Computed values

* In5GaN5As (Cm), +2% biaxial strain in the (001) plane: GGA-PBEsol mean density of states in a window of roughly ±0.4 eV centred on E<sub>F</sub> 0.073 states/eV per atom, E(ε) − E(0) 7.166 meV per atom, average of the two in-plane principal stresses (tension taken as positive) 3.437 GPa
* trigonal Cu<sub>3</sub>FeC<sub>6</sub>N<sub>6</sub> (P-31m), biaxial ε<sub>∥</sub> = -1.5%, (11-20) plane: GGA-PBEsol (remark: doubtful) a-axis lattice constant 6.560 Å, unit-cell edge length c 6.832 Å
* tetragonal CoLaGe (P4/nmm), biaxial ε<sub>∥</sub> = -1.5%, (001) plane: HSE06 magnetic moment 0.1 Bohr magnetons per atom
* rhombohedral ZrNiO<sub>3</sub> (R-3): HSE06 cell volume per atom 11 A^3/atom
* hexagonal ZnSn<sub>2</sub>N (P6<sub>3</sub>/mmc), keeping the Ti<sub>2</sub>ZnN lattice: PET-OMat-S (machine-learned potential) compression modulus 273 GPa
* orthorhombic Ga<sub>2</sub>Pd<sub>2</sub>PtLa (Cmmm): GGA-PBEsol cell volume per atom 18 A^3/atom
* tetragonal Ni<sub>2</sub>Pt<sub>5</sub>Fe<sub>2</sub>Si (P4/mmm): PET-OMat-S (machine-learned potential) compression modulus 194 GPa
* orthorhombic GaAlFe<sub>2</sub>Cr<sub>4</sub> (Pmmn), biaxial ε<sub>∥</sub> = -3%, (010) plane: r²SCAN a-axis lattice constant 2.771 Å, lattice constant b 3.970 Å, unit-cell edge length c 15.86 Å, volumetric mass density 7.926 g cm⁻³, nearest-neighbor distance averaged over all atoms 2.375 Å, shortest Ga–X distance (X in the first shell) 2.421 Å
* A15 IrTi<sub>3</sub> (Pm-3n), uniaxial strain ε = +2.25% along [110]: GGA-PBEsol cell volume per atom 15 A^3/atom [measured: unstrained IrTi3 (Pm-3n): volume 15.64 Å³/atom (diffraction)]
* orthorhombic calcium tetraborate (Cmcm): r²SCAN cell volume per atom 8 A^3/atom
* YTaO4 (Cmc21): SevenNet-l3i5 (machine-learned potential) cell volume per atom 14 A^3/atom [measured: YTaO4 (P2/c): volume 12.22 Å³/atom (diffraction)]
* monoclinic cadmium metaniobate (C2/m), biaxial ε<sub>∥</sub> = -1.2%, (001) plane: DSH calculated E<sub>gap</sub> 5.9 eV
* Mg2Mn3S2Te3 (R3m): r²SCAN (remark: doubtful) conduction-band effective mass 5.46 m₀
* VPd3 (P63/mmc): MVS mean density of states in a window of roughly ±0.2 eV centred on E<sub>F</sub> 0.753 states/eV per atom, spin polarization around the Fermi energy 67.94 %, highest spin moment of any atom 1.307 Bohr magnetons
* cubic Al<sub>12</sub>V (Im-3): PET-OMat-S (machine-learned potential) (remark: without LO-TO splitting) maximum zone-center phonon frequency (no LO-TO splitting) 333 cm-1
* tetragonal HfAgBaLiS<sub>4</sub> (P-42c): MACE-MPA-0 (machine-learned potential) (remark: without LO-TO splitting) maximum zone-center phonon frequency (no LO-TO splitting) 358 cm-1
* tetragonal Zr<sub>4</sub>HfN<sub>5</sub> (I4/mmm), ε<sub>biax</sub> = +2.25% in the (110) plane, all other strains zero: LDA (VWN) mean density of states in a window of roughly ±0.2 eV centred on E<sub>F</sub> 0.343 states/eV per atom
* orthorhombic Al<sub>4</sub>RuNiCo<sub>2</sub> (Pmm2): GGA-PBEsol cell volume per atom 12 A^3/atom
* ZrS2I2 (P-1): r2SCAN+D3(BJ) cell volume per atom 31 A^3/atom
* cubic NiTa<sub>7</sub> (Im-3m): BEEF-vdW mean density of states in a window of roughly ±0.2 eV centred on E<sub>F</sub> 1.139 states/eV per atom, shear modulus (VRH average) 54.88 GPa, Young's modulus (Voigt–Reuss–Hill average) 150.5 GPa, second-order elastic constant C<sub>11</sub> 261.8 GPa, second-order elastic constant C<sub>12</sub> 160.1 GPa, second-order elastic constant C<sub>44</sub> 57.76 GPa
* monoclinic HgCu<sub>2</sub>GeSeS<sub>2</sub>Te (Cm): r²SCAN compression modulus 63 GPa
* monoclinic Sn<sub>3</sub>CdMg<sub>2</sub>O<sub>6</sub> (Cm): MGGAC conduction-band effective mass 0.30 m₀
* tetragonal BiPd<sub>12</sub>Y<sub>2</sub>Sb (I4/mmm): GGA-PBEsol cell volume per atom 16 A^3/atom
* Sb8Se5STe6 (Cm): r2SCAN+D3(BJ) conduction-band effective mass 0.18 m₀